SrLuAgSe3 (C2/m) by HSE → calculated electronic band gap 1.62 eV
CsAgF6 (#166), at 1.5 gigapascals by DSH → calculated electronic band gap 6.10 eV
SiO2 (#20), [100], [010] shear strain component = +3.6% by HSE → calculated electronic band gap 7.51 eV [observed: unstrained SiO2 (phase not stated): band gap 9.0 eV (300 K)]
ordered In0.25Al0.75N (#38) by HISS → calculated electronic band gap 4.00 eV
Ti2Ru3Al (#123) by HSE → calculated electronic band gap 0.00 eV
MgPd5 (#65), biaxially strained by +2.4% in the (001) plane by HISS → calculated electronic band gap 0.00 eV
AgAlSiTe2Se2 (C2) by DD-r²SCANH → calculated electronic band gap 2.77 eV
NbAuAl (#187) by HISS → calculated electronic band gap 0.00 eV
Ga7P2As3Sb2 (R3m), on the lattice of In7P2As3Sb2 by HISS → calculated electronic band gap 0.00 eV
powellite (CaMoO4), uniaxially strained by +2% along [001] by DD-r²SCANH → calculated electronic band gap 6.13 eV [observed: unstrained CaMoO4 (tetragonal scheelite, I41/a): band gap 3.79 eV (powder, UV-vis diffuse reflectance)]
ordered Mg0.25Zn0.75ZrRh (#107) by HSEsol → calculated electronic band gap 0.00 eV
Pb3Zn2Se5 (#160), biaxially strained by -1% in the (0001) plane by DD-RSH-CAM → calculated electronic band gap 1.26 eV
FeAl2Si (#194) by rMS-RPBEl → calculated electronic band gap 0.00 eV
Li2HgSiS2Se2 (C2) by DFT-LDA → calculated electronic band gap 1.57 eV
KF2 (#166) by HSE → calculated electronic band gap 2.66 eV
TiWS3Se (#156) by r²SCAN → calculated electronic band gap 0.00 eV
Y2ZnIn (#225), biaxially strained by +1% in the (110) plane by r²SCAN → calculated electronic band gap 0.00 eV
Cr3Si-type V3As by HSE → calculated electronic band gap 0.00 eV [observed: band gap 0 eV (A15, a metal, no gap)]
CsGaTe2 (#5) by SOGGA → calculated electronic band gap 1.46 eV
Hf2LiIn (#123) by r²SCAN → calculated electronic band gap 0.00 eV
MnSiO3 (#51) by HSE (remark: not the ground state) → calculated electronic band gap 2.68 eV
CrGe2 (#180) by TASK → calculated electronic band gap 0.42 eV
CdIn2SiO6 (#146) by B3LYP → calculated electronic band gap 3.37 eV
SbSeO (I4/mmm) by HSE → calculated electronic band gap 0.50 eV
wurtzite InSb (#186), biaxially strained by -4.5% in the (0001) plane by rSCAN → calculated electronic band gap 0.00 eV [observed: unstrained InSb (cubic, F-43m): band gap 0.18 eV (300 K)]
CrB-type NbB (#63), biaxially strained by +1.5% in the (010) plane by r²SCAN → calculated electronic band gap 0.00 eV [observed: unstrained NbB (Cmcm): band gap 0 eV (a metal, no gap)]
ZrOsSi (#189), fixed ZrOsGe cell by r²SCAN → calculated electronic band gap 0.00 eV [observed: unstrained ZrOsSi (Pnma): band gap 0 eV (a metal, no gap)]
TiWMoSi6 (#42) by HSE → calculated electronic band gap 0.00 eV
SO3 (#52) by DSH → calculated electronic band gap 5.85 eV
CV2 (P-3m1), +1% uniaxial strain along [0001] by SCAN → calculated electronic band gap 0.00 eV [observed: unstrained VC0.5 (alloy, orthorhombic, Pbcn): band gap 0 eV (a metal, no gap)]
Cs2H2FCl3 (#42), uniaxially strained by +1.2% along [100] by MN12-L → calculated electronic band gap 4.10 eV
ScSeH (#187) by HSE → calculated electronic band gap 1.50 eV